First-principles data

## HgS [P63mc], Al substituting for Hg (site 2 of 3), 1 in 18
PBE+D3(BJ) results
remark: doubtful: it includes the strain energy of another functional's geometry
energy of substitution: -1.83 eV

## carbon (C), substitutional B in a sheet, under +3.2% of biaxial strain in its plane, 1 in 32
GGA-PBE results
remark: doubtful
total spin moment m_s of the cell: 0.500 μB
maximum spin magnetic moment on a single atom: 0.055 μB

## HfVGe, (001) film, about 7 Å thick (on the ordered crystal's own axes), with Pb for the outermost Ge
GGA-PBE results
avg. NN distance r_NN: 2.826 Å
geometric thickness (center to center of the outermost atoms): 7.249 Å
distance from a substituted site to the nearest host atom in the film: 3.046 Å

## CaPtGa (010) surface [No. 62], 6.6 Å film
r2SCAN+rVV10+SOC results
remark: doubtful
density of states within about 0.2 eV of the Fermi energy: 0.466 states/eV per atom

## Al₂Cd [No. 139], neutral Al on the Cd site, 27-atom cell
PBE+D4 results
density of states within about 0.4 eV of the Fermi energy: 0.398 states/eV per atom

## tantalum (Ta) [No. 229]
GGA-PBE results
density of states within about 0.4 eV of the Fermi energy: 1.316 states/eV per atom

## Ta₂V₃CN₄ (110) surface [No. 139], 4.2 Å film
GGA-PBEsol results
vacuum work function: 3.48 eV

## Zr₂TiPtSi₄ [No. 6], neutral Ti vacancy, 32-atom cell, from the pure elements
GGA-PBE results
formation energy: 1.98 eV

## PdNi₂ (11-20) surface [No. 164], 6.5 Å film
GGA-PBEsol results
density of states within about 0.2 eV of the Fermi energy: 1.766 states/eV per atom
near-E_F spin polarization: -74.79 %
maximum spin magnetic moment on a single atom: 0.863 μB

## chalcopyrite magnesium silicon nitride (110) surface, 6.5 Å film
HSE06@PBE results
computed energy band gap: 3.57 eV
experiment: bulk MgSiN2 (Pna21): band gap 5.6 eV (X-ray emission and absorption)

## chalcopyrite silver gallium selenide (110) surface, 6.3 Å film
HSE06@PBE results
computed direct band gap: 2.232 eV
experiment: bulk AgGaSe2 (I-42d): band gap 1.83 eV

## HgCdSeTe [No. 25]
GGA-PBE results
computed energy gap between occupied and unoccupied states: 0.000 eV

## ThCoSi₃ [No. 107]
r2SCAN+rVV10 results
mean atomic volume: 16.2 Å³ per atom

## ZnHgSTe (11-20) surface [No. 156], 4.3 Å film
GGA-PBE results
ionization potential: 5.75 eV

## LiCuClBr (11-20) surface [No. 156], 15.5 Å film
GGA-PBEsol results
ionization potential: 5.05 eV

## TiRuO₃ [No. 161]
r²SCAN results
mean atomic volume: 10.3 Å³ per atom

## 2H-WSSe, sheet, 2 layers
HSE06@PBE results
remark: doubtful
ionization potential: 4.51 eV

## LaYTa₂O₈ [No. 3], neutral O self-interstitial, 24-atom cell
GGA-PBEsol results
largest displacement magnitude among host-lattice atoms: 1.006 Å

## InGaSSe, Ge at the Ga position in a sheet, 1 in 9
HSE results
remark: doubtful: the step to a band edge, which was taken from another method's bands, may not hold here
ionization potential: 5.14 eV

## ordered Al₀.₂₅In₀.₇₅P [No. 215], neutral interstitial Li atom, 32-atom cell, from the pure elements
GGA-PBEsol results
formation energy: 0.28 eV

## InGaPSb [P3m1], neutral In-on-Sb antisite, 36-atom cell, from the pure elements
GGA-PBEsol results
remark: doubtful: it includes the strain energy of another functional's geometry
formation energy: 0.68 eV

## CoCu [R-3m]
GGA-PBE results
density of states within about 0.4 eV of the Fermi energy: 0.957 states/eV per atom
near-E_F spin polarization: -61.20 %
maximum spin magnetic moment on a single atom: 1.511 μB

## Hf₂ZrCN₂ (10-10) surface [No. 164], 8.4 Å film
MACE-MPA-0 (machine-learned potential) results
surface formation energy: 2.70 J/m2

## Ta₄NbWC₂N₄ [No. 44]
GGA-PBE results
mean atomic volume: 11.6 Å³ per atom